Calculated properties

Task: estimate the MS2 result for a neutral Mg vacancy (site 3 of 3) in Mg5ZnO6 [Cmmm] (24-atom cell).
Answer: largest spin moment on one atom 0.211 μB

Task: estimate the WC result for the (11$\bar{2}$0) facet of CuPt-ordered InGaSb$_{2}$ [R3m, #160] (t$_{film}$ = 9.1 Å).
Answer: ionization energy 4.62 eV

Task: estimate the WC result for Hf3Ta5C5 [Cm] (remark: doubtful: it includes the strain energy of another functional's geometry).
Answer: energy of formation -0.72 eV/atom

Q: What does HSE06 give for the (010) facet of InAl$_{3}$AsBi$_{3}$ [Cm, #8] (t$_{film}$ = 8.9 Å)?
A: The calculated band gap is 1.09 eV.

Q: What does PET-OMAD-S (machine-learned potential) give for A15 niobium-germanium?
A: The energy of formation is -0.34 eV/atom.

Q: What does PBE give for rock-salt hafnium carbide?
A: The lattice constant a is 4.647 Å, the density is 12.61 g/cm³, the mean distance to the nearest neighbour is 2.323 Å and the mean distance from C to its 6 nearest neighbours is 2.323 Å.
In the lab, it shows a = 4.636 Å (B1 (NaCl), MC_x) and a density of 12.7 g/cm³ (face-centred cubic, theoretical density).

Task: estimate the r2SCAN result for Pt$_{2}$Si$_{3}$ [P6$_{3}$/mmc, #194].
Answer: volume 15.9 Å³/atom

Q: What does PBEsol give for the (110) surface of Ti2ZnSi [Pmmm] (6.7 Å film)?
A: The mean distance to the nearest neighbour is 2.673 Å, the distance between the film's outermost nuclei is 4.681 Å and the shortest distance between two atoms is 2.628 Å.

Task: estimate the PBE+D3(BJ) result for In$_{2}$Ga$_{2}$TeS$_{3}$ [R3m, #160] (remark: doubtful: the cell is unstable against strain in DFT).
Answer: elastic constant C11 -3.33 GPa, elastic constant C12 104.4 GPa, elastic constant C13 13.60 GPa, elastic constant C33 36.33 GPa and elastic constant C44 12.59 GPa

Q: What does RPBE give for Zn3Pb [Pm-3m]?
A: The energy of formation is 0.25 eV/atom.

Q: What does PBEsol give for a neutral Hf vacancy (site 2 of 3) in Hf5CN4 [Immm] (30-atom cell)?
A: The mean outward shift of the defect site's first shell of neighbours is 0.082 Å and the largest shift of a host atom is 0.097 Å.

Q: What does PET-OMat-S (machine-learned potential) give for orthorhombic ZnSiN2 [Pna21]?
A: The volume is 10.6 Å³/atom.

Task: estimate the r2SCAN result for Ir$_{3}$Al [Pm$\bar{3}$m, #221].
Answer: lattice constant a 3.837 Å

Task: estimate the PBE result for a neutral Sn vacancy in ilmenite CdSnO3 [R-3] (40-atom cell, from the pure elements) (remark: doubtful: it includes the strain energy of another functional's geometry).
Answer: defect formation energy 10.63 eV

Task: estimate the HSE06@PBE result for an isolated sheet of SnSSe [Cm, #8] (N = 2 layers).
Answer: calculated band gap 1.45 eV
Measurements on SnSSe (alloy, P-3m1) find a band gap of 1.59 eV (nanostructure, diffuse reflectance).

Task: estimate the PBE+D3(BJ) result for In2Ga3AlSb3As3 [Cm].
Answer: volume 27.8 Å³/atom

Task: estimate the PBE result for Cd substituting for In (6-fold site) in InGaS3 [Cm] (16.7% Cd).
Answer: lattice constant a 17.09 Å, lattice constant b 3.765 Å, lattice constant c 7.251 Å, mean distance from the doped site to its 6 nearest neighbours 2.695 Å and change in volume per atom 3.547 %

Q: What does PET-OMAD-S+D3(BJ) (machine-learned potential) give for the (100) facet of AlB$_{2}$N$_{3}$ [Imm2, #44] (t$_{film}$ = 6.8 Å)?
A: The surface energy is 2.30 J/m2.

Task: estimate the LDA result for bismuth selenobromide [Pnma, #62] (remark: doubtful: it includes the strain energy of another functional's geometry).
Answer: energy of formation -0.65 eV/atom

Q: What does SevenNet-0 (machine-learned potential) give for the (010) surface of BaSrCuO3 [Imm2] (8.0 Å film)?
A: The surface energy is 0.61 J/m2.

Task: estimate the PBE result for the (11$\bar{2}$0) facet of WSiC$_{2}$ [P3m1, #156] (t$_{film}$ = 9.3 Å).
Answer: work function 4.57 eV

Task: estimate the rVV10 result for In$_{2}$SeS [R3m, #160].
Answer: shear modulus (Hill average) 15.01 GPa, Young's modulus (Hill average) 38.58 GPa, elastic constant C11 65.92 GPa, elastic constant C12 22.39 GPa, elastic constant C13 16.41 GPa and elastic constant C33 38.50 GPa

Q: What does PET-OMat-S+D3(BJ) (machine-learned potential) give for the (11$\bar{2}$0) facet of In$_{4}$As$_{3}$Sb [P3m1, #156] (t$_{film}$ = 4.4 Å)?
A: The surface energy is 0.50 J/m2.

Q: What does PBE+D3 give for Sb2SeSI2 [Pmc21]?
A: The volume is 32.5 Å³/atom.

Task: estimate the PBEsol result for Y$_{2}$ScInN$_{4}$ [P4mm, #99].
Answer: energy of formation -1.38 eV/atom

Task: estimate the PBEsol result for an isolated sheet of In$_{3}$Ga$_{3}$S$_{3}$TeSe$_{2}$.
Answer: energy of formation -0.49 eV/atom

Task: estimate the AM05 result for B$_{4}$SbAs$_{3}$ [P$\bar{4}$3m, #215].
Answer: volume 14.7 Å³/atom

Task: estimate the PBEsol result for the (001) surface of TaW2Mo [C2/c] (4.5 Å film).
Answer: mean distance to the nearest neighbour 2.603 Å, distance between the film's outermost nuclei 2.296 Å and shortest distance between two atoms 2.560 Å

Q: What does PBE+D3(BJ) give for an ultrathin sheet of Zn2AsBr [R3m, no. 160] (2-layer)?
A: The mean distance to the nearest neighbour is 2.444 Å, the height between the outermost atoms is 10.42 Å and the mean spacing of the layers is 6.803 Å.

Q: What does PBEsol give for Al$_{2}$PBi [R$\bar{3}$m, #166] (biaxially strained by -1.2% in the (0001) plane)?
A: The density of states within about 0.4 eV of the Fermi level is 0.383 states/eV per atom.

Task: estimate the PBEsol result for a neutral Ga vacancy in spinel ZnGa2O4 [Fd-3m] (28-atom cell).
Answer: mean outward shift of the defect site's first shell of neighbours 0.173 Å and largest shift of a host atom 0.189 Å

Q: What does PBEsol give for a (110) film of AlSb (about 8 Å thick)?
A: The work function is 4.90 eV.